Simulation summary

formula, space group, functional, cell volume per atom [Å³/atom], experiment
VCd3Ga3, R-3m, r²SCAN, 18.8, -
Cr₅Sc, #12, HSE, 12.5, -
AlCo₂Ir, #123, GGA-PBEsol, 11.8, -
BeCd2ZnS4, R3m, PET-OMat-S (machine-learned potential), 21.6, -
HgZnCu₄Ge₂Se₆Te₂, #38, PET-OMat-S (machine-learned potential), 24.7, -
MgBe3Ge4P8, C2, DFT-LDA, 18.1, -
RuZr₅HfS, #1, PET-OMat-S (machine-learned potential), 21.1, -
Hf2Ta3VC6, C2/m, PET-OMat-S (machine-learned potential), 11.3, -
AuRhSr₃Ba, #25, PET-OMat-S (machine-learned potential), 36.7, -
NiCo₃Fe₃, #107, GGA-PBEsol, 10.9, -
Ba3Sr2Ca, Pm, HSE, 60.1, -
ZnCdGe₂As₄, #82, PET-OMat-S (machine-learned potential), 25.0, -
In3AlP2As2, Cmm2, DFT-LDA, 24.8, -
Pb₂AcNaS₄, #139, HSE, 26.7, -
Cu2Ni3Pd2, Cm, GGA-PBEsol, 11.9, -
HfSiO₄, #141, DFT-LDA, 10.5, volume 10.73 Å³/atom (diffraction)
BeZn3Te3S, R3m, PET-MAD-S 1.6 (machine-learned potential), 24.6, -
FeGeOS, #19, GGA-PBEsol, 14.4, -
CdTe, P42/mnm, GGA-PBEsol, 36.0, CdTe (F-43m): volume 34.01 Å³/atom (diffraction)
In₅Cu₃Ni₂, #8, GGA-PBEsol, 16.4, -
Nb₃Ti₃GeSi₂, #189, r²SCAN, 16.1, -
Al₂InVSr₂S₈, #111, HISS, 24.7, -
UB₁₂, #225, r2SCAN+rVV10, 7.9, volume 8.01 Å³/atom (diffraction)
AgSeO₃, #2, r2SCAN+D3(BJ), 15.9, -
ZnHgSSe, #8, PET-MAD-S 1.6+D3(BJ) (machine-learned potential), 23.9, -
LuFrSe₂, #166, PET-MAD-S 1.6+D3(BJ) (machine-learned potential), 31.9, -
FeSc₅, #12, r2SCAN+rVV10, 21.4, -
ZnSe, #160, GGA-PBEsol, 22.4, ZnSe (F-43m): volume 22.76 Å³/atom (diffraction)
PdCo₄Mn, #10, r²SCAN, 12.2, -
PbRaTeO₆, #149, PET-MAD-S 1.6 (machine-learned potential), 17.2, -
Sr4O3F2, C2/m, SevenNet-l3i5+D3(BJ) (machine-learned potential), 19.0, -
Lu₄Sr₂BaO₉, #155, GGA-PBEsol, 15.4, -